Calculated properties

## TiGe3O8 [C2/m], +1% (010) biaxial strain
rigid-ion Morse (force field) results
mean atomic volume: 9.8 Å³/atom

## CdSn5O6 [Cm]
r2SCAN+rVV10 results
formation energy per atom: -1.43 eV per atom

## Al2Cu [P-3m1], +4.5% biaxial strain in the (11-20) plane
PET-OMat-S (machine-learned potential) results
remark: without LO-TO splitting
ω_max(Γ): 294 cm^-1

## Ba3B2V3O12 [P-62m]
r2SCAN results
largest atomic spin magnetic moment: 1.120 μB

## FeSe [Cmme], +1.2% (001) biaxial strain
LAK results
net magnetic moment μ: 0.00 μB per atom

## CdHg2Se3 [P3m1]
Stillinger-Weber (force field) results
remark: without LO-TO splitting
ω_max(Γ): 248 cm^-1

## CsRbZrF6 [P-3m1], +0.75% strain applied along the [1-100] axis
r2SCAN results
length of lattice vector a: 6.308 angstrom
unit-cell parameter c: 9.699 angstrom
density: 4.231 g cm⁻³
mean NN distance: 2.236 angstrom
distance from cesium to the closest atom in its first coordination shell: 3.003 angstrom
first-shell Cs bond distance (max.): 3.231 angstrom

## Zn3SeTe2 [Imm2]
MACE-MPA-0 (machine-learned potential) results
lowest optical phonon frequency at Γ (imaginary shown as negative): 55.02 cm^-1

## PbNb2O6 [R3], +0.5% (0001) biaxial strain
PBEsol results
mean atomic volume: 13.6 Å³/atom
expt.: unstrained PbNb2O6 (R3m): volume 13.62 Å³/atom (diffraction)

## NiPS4 [C2/m]
r2SCAN+rVV10 results
net magnetic moment μ: 0.17 μB per atom

## TiSiO4 [Cmmm], -0.75% strain applied along the [100] axis
PBE results
mean atomic volume: 9.3 Å³/atom

## Tl2CdSe2O6 [R-3m]
r2SCAN results
remark: doubtful
average electron effective mass: 0.76 m0

## AuAlTi2O6 [Pmm2], under 5 GPa
PBEsol results
first-shell Al bond distance (max.): 1.833 angstrom
volumetric change: -18.18 %

## SrCaF4 [P4/nmm]
vdW-DF-cx results
remark: without LO-TO splitting
ω_max(Γ): 409 cm^-1

## ordered Sn0.25Si0.75 [Fmm2], +1.5% biaxial (010) strain at constant perpendicular cell length
r2SCAN results
calculated direct band gap: 0.355 eV

## VWN2Se2 [P4/mmm]
PBE+D3(BJ) results
net magnetic moment μ: 0.18 μB per atom